First-principles data

AuBe5-type ZrNi5
functional: r²SCAN+rVV10
formation energy: -0.30 eV per atom
experiment: formation enthalpy -210 kJ/mol

wurtzite beryllia
functional: LAK
formation energy: -2.92 eV per atom
experiment: formation enthalpy -609.4 kJ/mol (298 K, Kubaschewski thermochemical tables)

tiemannite (mercuric selenide)
functional: r²SCAN+D4
formation energy: -0.25 eV per atom
experiment: formation enthalpy -57.011 kJ/mol (α, 298 K)

NaBa2Cu3S5 (space group C2/m, monoclinic)
functional: r²SCAN+rVV10
formation energy: -1.21 eV per atom

spinel Tm2CdS4
functional: DFT (PBEsol)
formation energy: -1.70 eV per atom

PrNi5 (space group P6/mmm, hexagonal)
functional: DFT-LDA
formation energy: -0.25 eV per atom
experiment: formation enthalpy -160.6 kJ/mol (CaCu5 type)

rhombohedral caesium germanium chloride
functional: vdW-DF2
formation energy: -1.65 eV per atom

pyrite-type platinum diantimonide
functional: r²SCAN+rVV10, corrected for spin-orbit coupling
formation energy: -0.52 eV per atom
experiment: formation enthalpy -159.6 kJ/mol (powder, high-temperature direct synthesis calorimetry)

Ba2B6O9(OH)4 (space group P2_1, monoclinic)
functional: r2SCAN meta-GGA
formation energy: -2.43 eV per atom

orthorhombic perovskite scandium aluminate
functional: HSEsol
formation energy: -3.54 eV per atom

Hg3AsS4Cl (space group P63mc)
functional: HSEsol
formation energy: -0.34 eV per atom

rock-salt cesium hydride
functional: optB86b-vdW
formation energy: -0.28 eV per atom
experiment: formation enthalpy -54 kJ/mol, or -0.28 eV/atom (cubic, 298 K)

stibnite-type bismuth trisulfide
functional: rVV10
formation energy: -0.42 eV per atom
experiment: formation enthalpy -143.1 kJ/mol (orthorhombic, 298 K)

mercury dichloride (HgCl2) (space group Pnma, orthorhombic)
functional: rev-vdW-DF2
formation energy: -0.73 eV per atom
experiment: formation enthalpy -224 kJ/mol, or -0.774 eV/atom (298 K)

tetragonal pentamolybdenum trisilicide
functional: HSE06+D3
formation energy: -0.51 eV per atom
experiment: formation enthalpy -285 kJ/mol (298 K)

A15 V3Sn (space group Pm-3n)
functional: BEEF-vdW
formation energy: -0.04 eV per atom
experiment: formation enthalpy -66.9 kJ/mol, or -0.173 eV/atom (cubic, 298 K)

orthorhombic platinum monogermanide
functional: rVV10
formation energy: -0.41 eV per atom
experiment: formation enthalpy -90.79 kJ/mol, or -0.4705 eV/atom (direct synthesis calorimetry)

iridium diselenide (IrSe2) (space group Pnma, orthorhombic)
functional: HSE06, corrected for spin-orbit coupling
formation energy: -0.48 eV per atom

rutile chromium dioxide
functional: DFT (PBE)
formation energy: -1.91 eV per atom
experiment: formation enthalpy -2.066 eV/atom (298 K)

spodumene (LiAlSi2O6)
functional: PBE0
formation energy: -2.91 eV per atom
experiment: formation enthalpy -3055 kJ/mol, or -3.166 eV/atom (α-spodumene)

alpha-manganese molybdate (space group C2/m, monoclinic)
functional: rVV10
formation energy: -1.99 eV per atom
experiment: formation enthalpy -1190 kJ/mol (298 K, thermochemical tables)

half-Heusler ZrCoSb (space group F-43m)
functional: PBE0
formation energy: -0.70 eV per atom

YVO4 (space group I41/amd)
functional: revTPSS
formation energy: -3.03 eV per atom

K3SmAs2S8 (space group C2/c)
functional: B3LYP
formation energy: -1.06 eV per atom

dithallium telluride (Tl2Te) (space group C2/c, monoclinic)
functional: r²SCAN+rVV10
formation energy: -0.34 eV per atom
experiment: formation enthalpy -19.2 kcal/mol (298 K)

anti-ReO3 cuprous nitride
functional: vdW-DF2
formation energy: 0.20 eV per atom
experiment: formation enthalpy 18 kcal/mol (298 K)

FeB-type lanthanum monosilicide
functional: LAK
formation energy: -0.70 eV per atom
experiment: formation enthalpy -130 kJ/mol (298 K)

ZnB12O14(OH)10 (space group P2_1/c, monoclinic)
functional: vdW-DF-cx
formation energy: -1.98 eV per atom

palladium iodate (Pd(IO3)2) (space group Pbca, orthorhombic)
functional: optB88-vdW
formation energy: -0.41 eV per atom

Tl4Nb2S11 (space group P-1, triclinic)
functional: DFT (PBEsol)
formation energy: -0.56 eV per atom

beta-lithium gallium oxide
functional: vdW-DF3-opt2
formation energy: -2.16 eV per atom

Laves phase CsBi2
functional: B3LYP
formation energy: -0.23 eV per atom